## hexagonal La2Zn6Si3 (P-62m)
r2SCAN results
theoretical Eg: 0.00 eV

## rhombohedral SrZr(BO3)2 (R-3)
DD-RSH-CAM with spin-orbit coupling results
theoretical Eg: 8.66 eV

## rhombohedral Sc3Hf4Ir4Pt3Sb7 (R3m)
r2SCAN results
theoretical Eg: 0.73 eV

## orthorhombic FeGa2N3 (Cmc21)
HSE06 results
theoretical Eg: 3.46 eV

## Ca2ScIn2GaO8 (C2/m)
HSE06 results
theoretical Eg: 3.94 eV

## tetragonal AlBAs2 (I-42d)
HSE06 results
theoretical Eg: 1.43 eV

## orthorhombic Li2AuAlSb2 (Pna21)
HSE06 results
theoretical Eg: 0.74 eV

## Si2O3Se (Ima2)
an optimally tuned hybrid with spin-orbit coupling results
theoretical Eg: 7.31 eV

## xenotime YPO4 (I41/amd)
an optimally tuned hybrid with spin-orbit coupling results
theoretical Eg: 9.47 eV
expt.: optical gap 8.55 eV (powder, 7 K, exciton peak in VUV luminescence excitation spectrum)

## orthorhombic La3BiO7 (Cmcm)
HSE06 results
theoretical Eg: 2.72 eV

## tetragonal LaOI (P4/nmm)
r2SCAN results
theoretical Eg: 3.82 eV
expt.: optical gap 4.82 eV (powder, diffuse reflectance edge)

## CaSnN2 (R-3m)
HSEsol results
theoretical Eg: 3.03 eV
expt.: band gap 2.3 eV (UV-vis diffuse reflectance)

## tetragonal HgZn3Se4 (I-42m)
HSE06 results
theoretical Eg: 1.62 eV

## tetragonal ZnPt4S5 (I-4m2)
HSE06 results
theoretical Eg: 2.05 eV

## CsReO4 (Pnma)
HSE06 results
theoretical Eg: 5.97 eV

## delafossite CuTaN2 (R-3m)
DD-r²SCANH with spin-orbit coupling results
theoretical Eg: 1.14 eV
expt.: optical gap 1.5 eV (powder, diffuse reflectance)